Calculated properties

Ba<sub>2</sub>CuO<sub>3</sub> [Immm, orthorhombic] was studied in r2SCAN+D4 (remark: doubtful: it includes the strain energy of another functional's geometry), where its formation enthalpy equals -2.26 eV atom⁻¹.
Within GGA-PBEsol, RhNaRb2F6 [Fm-3m] is found to have a density of 4.496 g cm⁻³, a mean nearest-neighbour (NN) spacing of 2.212 angstrom, a length of lattice vector a of 8.467 angstrom and an average Rb-site bond length (12 nearest neighbors) of 2.997 angstrom. Experimentally, it has a density of 4.42 g/cm³ (elpasolite, powder) and a = 8.492 Å (diffraction).
Within HSE12s, VMoC<sub>2</sub> [R3m, rhombohedral] is found to have a B<sub>0</sub> of 377 GPa.
Within GGA-PBEsol, Mg<sub>4</sub>SnGe<sub>3</sub>N<sub>8</sub> [P1, triclinic] is found to have an average volume per atom of 12.3 A^3/atom.